We ran Tersoff (force field) on wurtzite SiGe (P63mc) (-2.4% uniaxial strain along [11-20]) and found that its volume is 21 Å³/atom.
We ran PBEsol on ordered In₀.₅Ga₀.₅As (P-4m2, no. 115) (on the lattice of InGaSb2) and found that its elastic constant C44 is 26.22 GPa, its Poisson's ratio (Hill average) is 0.032, its longitudinal speed of sound in a polycrystal is 3.326 km/s, its transverse speed of sound in a polycrystal is 2.313 km/s and its elastic Debye temperature is 236.8 K.
When TiS2 (P42/nmc) (at 8 GPa) is calculated with PET-MAD-S 1.6 (machine-learned potential) (remark: without LO-TO splitting), the highest zone-center phonon frequency is 433 cm-1.
When Al₃P₂As (P3m1, no. 156) is calculated with PBE, the lowest optical phonon at the zone centre (negative if imaginary) is 53.80 cm⁻¹ and the mean electronic relative permittivity is 8.588.
We ran PBE0@PBE on SiSe₂ (I-42d, no. 122) and found that its calculated smallest direct gap is 4.207 eV.
We ran PBEsol on LiZn₂Al₂ (P4/nmm, no. 129) and found that its volume is 17 Å³/atom.
We ran PBEsol on WS₃ (P4/nmm, no. 129) and found that its volume is 29 Å³/atom.
When Au₂PdIn (Pmmm, no. 47) is calculated with revTPSS, the density of states within about 0.2 eV of the Fermi level is 0.458 states/eV per atom and the mean Fermi velocity is 6.502 10⁵ m/s.
We ran WC on wurtzite ZnO (P6₃mc, no. 186) and found that its mean electron effective mass is 0.13 m_e. Measurements on it find an electron mass of 0.24 mₑ.
When Co₂SbAsS₂ (P2₁, no. 4) (+0.8% biaxial strain in the (001) plane) is calculated with PET-MAD-S 1.6 (machine-learned potential), the energy relative to the unstrained cell is 1.848 meV/atom and the mean in-plane stress, positive in tension is 2.315 GPa.
When AuGaO₂ (R-3m, no. 166) is calculated with PBEsol, the calculated band gap is 0.0 eV.
We ran LDA on Zr2Ge2TeO (P4mm) (remark: doubtful: the average over energy may be far from the value at the Fermi level itself, and can even change the other way) and found that its density of states within about 0.2 eV of the Fermi level is 0.169 states/eV per atom.
We ran PBEsol on ordered FeAs₀.₅Sb₀.₅ (Amm2, no. 38) (+3% biaxial strain in the (001) plane) and found that its net magnetic moment is 0.6 μB/atom.
We ran PBEsol on SrZrO₂Se (P4/mmm, no. 123) and found that its volume is 19 Å³/atom.
We ran LDA on RuS₂ (P6₃/mmc, no. 194) and found that its formation energy is -0.3 eV/atom. As measured, RuS2 (Pa-3) has a formation enthalpy of -47 kcal/mol (298 K).
When TcO₂ (I4₁/amd, no. 141) is calculated with PBEsol, the density is 5.931 g/cm³, the mean distance to the nearest neighbour is 1.969 Å, the lattice constant a is 3.786 Å, the lattice constant c is 10.15 Å and the shortest distance from Tc to another atom is 1.969 Å. In the lab, TcO2 (P21/c) shows a density of 6.9 g/cm³.
We ran PBE on wurtzite MgTe (P63mc) (-1.2% biaxial strain in the (0001) plane) and found that its calculated band gap is 2.4 eV. In the lab, unstrained MgTe (β, wurtzite, P63mc) shows a band gap of 3.49 eV (direct).
We ran PBEsol on TiPtNi2Si4 (Pm) (+1.5% uniaxial strain along [001], other dimensions held) and found that its mean distance to the nearest neighbour is 2.372 Å, its shortest distance from Ni to its first shell of neighbours is 2.321 Å and its longest distance from Ni to its first shell of neighbours is 2.462 Å.
When BaSrTi₂O₆ (Fm-3m, no. 225) is calculated with RPBE, the volume is 13 Å³/atom.
We ran PET-OMAD-S (machine-learned potential) on h-WO₃ (P6/mmm, no. 191) and found that its elastic constant C44 is 56.89 GPa.
We ran r2SCAN on CdMnSe2 (Pm) (+3% biaxial strain in the (100) plane, other dimensions held) and found that its mean distance to the nearest neighbour is 2.611 Å, its shortest distance from Cd to its first shell of neighbours is 2.674 Å and its longest distance from Cd to its first shell of neighbours is 2.716 Å.
When ZnSiO₃ (C2/m, no. 12) is calculated with PBEsol, the density is 5.074 g/cm³, the mean distance to the nearest neighbour is 1.807 Å, the lattice constant a is 11.34 Å, the lattice constant b is 2.801 Å, the lattice constant c is 5.955 Å and the β of the conventional cell is 101.9 °. As measured, ZnSiO3 (ilmenite, R-3) has a density of 5.253 g/cm³ (X-ray density, powder X-ray diffraction).
When NbPtSe4 (P2/m) (at 4 GPa) is calculated with PBE+D3(BJ), the longest distance from Nb to its first shell of neighbours is 2.592 Å and the change in volume is -6.807 %.
We ran PBE on Hg₂MgSTe₂ (Imm2, no. 44) (+1% uniaxial strain along [100]) (remark: doubtful: the gap is so narrow that the bands may be crossed or inverted) and found that its calculated smallest direct gap is 0.046 eV.